r2SCAN+U run on Ni2Mo3O12 in Pbcn, no. 60 finished: net magnetization = 0.00 Bohr magnetons per atom
r²SCAN run on Ta5NbC6 in C2/m, no. 12 finished: calculated electronic band gap = 0.00 eV
r2SCAN+U run on NiAlCrO4 in Imma, no. 74 finished: volume = 9.7 A^3/atom
r²SCAN run on NaMn3Si3 in P63/m (remark: the magnetic order is undecided) finished: net magnetization = 1.33 Bohr magnetons per atom
r2SCAN+rVV10 run on Ca5N3 in C2/c finished: calculated electronic band gap = 0.00 eV
r2SCAN+rVV10 run on Ba2CuSi in R3m, no. 160 finished: volume = 36.1 A^3/atom
r²SCAN run on Re2RuN in P-6m2, no. 187 finished: density = 16.94 g/cm3, cohesive energy of the solid = 6.56 eV per atom, total DOS at the Fermi energy = 0.451 per eV per atom
r²SCAN run on LiAgZn4Al2O8 in Pc, no. 7 finished: ΔEf = -2.06 eV per atom
r²SCAN run on Rh5Si4 in P21/m, (010) surface finished: E_surf = 1.78 J/m^2
HSE06 run on NaCl-type RaO (remark: or more) finished: minimum same-k energy spacing from the lowest conduction band to the next near the conduction band minimum in HSE06 = 3 eV
r2SCAN+rVV10 run on KCaSb in P4/nmm, no. 129 finished: compression modulus = 21 GPa
r²SCAN run on MgSnI4 in Imma, no. 74 finished: ΔEf = -0.87 eV per atom
r²SCAN run on Sr2CoMnSi2O10 in P-1 finished: calculated electronic band gap = 0.67 eV
r2SCAN+rVV10 run on Li2ZnGaAlS5 in C2 finished: ΔEf = -1.24 eV per atom
r²SCAN run on Mg2ZrRh2 in I4/mmm finished: density = 6.64 g/cm3, formation energy ΔEcp relative to the most competing phases = 5 meV atom⁻¹, cohesive energy of the solid = 4.67 eV per atom, total DOS at the Fermi energy = 0.37 per eV per atom
r²SCAN run on PtInSn in P4/nmm, no. 129 finished: calculated electronic band gap = 0.00 eV
r2SCAN+rVV10 run on Sr3CuAsTe2 in P63/mmc, no. 194 finished: compression modulus = 46 GPa
r²SCAN run on Zr12PtC8Bi8 in R-3m, no. 166 finished: net magnetization = 0.00 Bohr magnetons per atom
the study of doping limits (r2SCAN+rVV10, against HSE06's band edges) run on BPS4 in P21 finished: n-type pinning energy below the CBM = 0.42 eV
r2SCAN+rVV10 run on Na2ZnH2Te in Pmmn, no. 59 finished: compression modulus = 25 GPa
r²SCAN run on Cs2Cu3Se4 in C2/m, no. 12 finished: volume = 26.7 A^3/atom
r²SCAN run on CuZn2Al3O8 in R-3m, no. 166 finished: ΔEf = -2.41 eV per atom
HSE06 run on ZnSiP2 in Pca21 finished: ΔEf = -0.39 eV per atom [lab value: ZnSiP2 (I-42d): formation enthalpy = -123.9 kJ/mol, or -0.321 eV/atom]
r²SCAN run on Dy5Al3O12 in Ia-3d, no. 230 finished: density = 7.24 g/cm3, formation energy ΔEcp relative to the most competing phases = 52 meV atom⁻¹
r²SCAN run on Ta41Si23 in P422, no. 89 finished: elastic shear modulus = 140 GPa, E-modulus = 349 GPa
HSE06 run on ZnBeS2 in P41212 finished: calculated electronic band gap = 4.60 eV
r²SCAN run on ordered Hf1.5Ti0.5CN in R-3m, no. 166 finished: density = 11.44 g/cm3, formation energy ΔEcp relative to the most competing phases = 65 meV atom⁻¹, cohesive energy of the solid = 7.56 eV per atom, total DOS at the Fermi energy = 0.24 per eV per atom
r²SCAN run on ZrPtSi in Pnma, no. 62 finished: volume = 16.4 A^3/atom [lab value: volume = 16.17 Å³/atom (295 K, diffraction)]
r²SCAN run on ScHf5Pd16Si7 in P4/mmm, no. 123 finished: ΔEf = -0.82 eV per atom
r²SCAN run on U2V2O11 in P21/c finished: optical dielectric constant calculated with r2SCAN = 3.83
r²SCAN run on (10-14)-oriented Ni5Ge3 surface in R-3m, no. 166, spin-paired calculation finished: E_surf = 0.63 J/m^2
an estimate of Ce³⁺'s light (r2SCAN+U ΔSCF and a learned potential's force constants, scaled to measurement) run on CaLaAlSiN4 in P21, no. 4 finished: estimated Ce³⁺ 5d–4f photoluminescence (PL) energy = 2.20 eV